DFT results

PbSrH2O2ClBr in No. 156, -0.8% strain applied along the [11-20] axis
functional: MS1
calculated band gap E_g: 3.4 eV

AuMnSe4 in No. 10, ↑↑↓ spin order
functional: HSE12s
calculated band gap E_g: 0.0 eV

KAgH3 in I4/mmm
functional: GW (G₀W₀@r²SCAN)
calculated band gap E_g: 1.0 eV

RhAgNiAl5 in P3m1, at 6 GPa
functional: mBEEF
calculated band gap E_g: 0.0 eV

TiZr2Se3Te3 in No. 156, at a pressure of 1.5 GPa
functional: HSE06+D3(BJ)
calculated band gap E_g: 0.0 eV

Ga2Rb2As2O in No. 12, at the lattice parameters of Rb2In2As2O
functional: revM11
calculated band gap E_g: 5.0 eV

InSc3N4 in R3m
functional: HSE06 hybrid DFT
calculated band gap E_g: 2.8 eV

TiTlLiF6 in No. 149, (0001)-plane biaxial strain: -1.5%
functional: r2SCAN meta-GGA
calculated band gap E_g: 3.8 eV

PtCu4Ag2 in No. 44, +2.4% strain applied along the [100] axis
functional: DFT (PBEsol)
calculated band gap E_g: 0.0 eV

NaKRbSb in No. 187
functional: HSE06 hybrid DFT
calculated band gap E_g: 0.9 eV

Mo2Hf5 in No. 139, at the lattice parameters of Ti5Mo2
functional: HISS
calculated band gap E_g: 0.0 eV

BeCa3Ge6 in No. 6
functional: HISS
calculated band gap E_g: 0.0 eV

VNbHfTe6 in No. 156
functional: PBEsol+DMFT
calculated band gap E_g: 0.0 eV

CdBaAsF in No. 129, +1.5% strain along the [001] axis, no transverse cell relaxation
functional: HSE06 hybrid DFT
calculated band gap E_g: 1.7 eV

Ni4PtRh5 in No. 156, -1.2% strain applied along the [0001] axis
functional: HSE12
calculated band gap E_g: 0.0 eV

C7H7NO2Te4 in No. 14
functional: revM06
calculated band gap E_g: 2.8 eV

LaCdPTe in R-3m
functional: r²SCANh
calculated band gap E_g: 1.1 eV

Ti2Cl3Br3 in No. 38
functional: DFT (PBEsol)
remark: doubtful: the gap is so narrow that the bands may be crossed or inverted
calculated band gap E_g: 0.0 eV

Ga2Hg2Sr in No. 129, (110)-plane biaxial strain: +2%
functional: DFT-LDA
calculated band gap E_g: 0.0 eV

Ti4Ir2Co4NiPtAl4 in I-42m
functional: PBEsol+DMFT
calculated band gap E_g: 0.0 eV

V2SrO6 in No. 162
functional: HSE06 hybrid DFT
calculated band gap E_g: 3.0 eV

Lu5Se4P in No. 139
functional: SOGGA11
calculated band gap E_g: 0.0 eV

Al3InN2As2 in No. 35
functional: HSE06 hybrid DFT
calculated band gap E_g: 0.0 eV

SnK2H5F in No. 107
functional: HSE06 hybrid DFT
calculated band gap E_g: 2.7 eV

PbSnSe2 in P21/m
functional: evGW@r²SCAN
calculated band gap E_g: 0.8 eV

TiMgO3 in No. 155, R32 ordered phase, 75% dissimilar pairs
functional: HSE06 hybrid DFT
calculated band gap E_g: 4.5 eV
experimental value: TiMgO3 (geikielite, R-3): band gap 3.7 eV

AuLuBaS2Te in No. 63
functional: r2SCAN meta-GGA
calculated band gap E_g: 1.0 eV

Magnéli phase Ti9O17, (010)-plane biaxial strain: +1%
functional: WC
calculated band gap E_g: 0.0 eV

ZrTe5 in No. 63, +1.5% strain along the [001] axis, no transverse cell relaxation
functional: revPBE0
calculated band gap E_g: 0.6 eV
experimental value: unstrained ZrTe5 (orthorhombic Cmcm): band gap 0.01 eV (single crystal, 2 K, magneto-optical transmission)

Cd5OTe4 in No. 119, -3.6% strain applied along the [001] axis
functional: OFR2
calculated band gap E_g: 0.7 eV

ScGaMgSe2STe in No. 1
functional: HSE06 hybrid DFT
calculated band gap E_g: 2.1 eV

Pd6SbTe2 in I4mm, at 2.5 GPa
functional: r2SCAN meta-GGA
calculated band gap E_g: 0.0 eV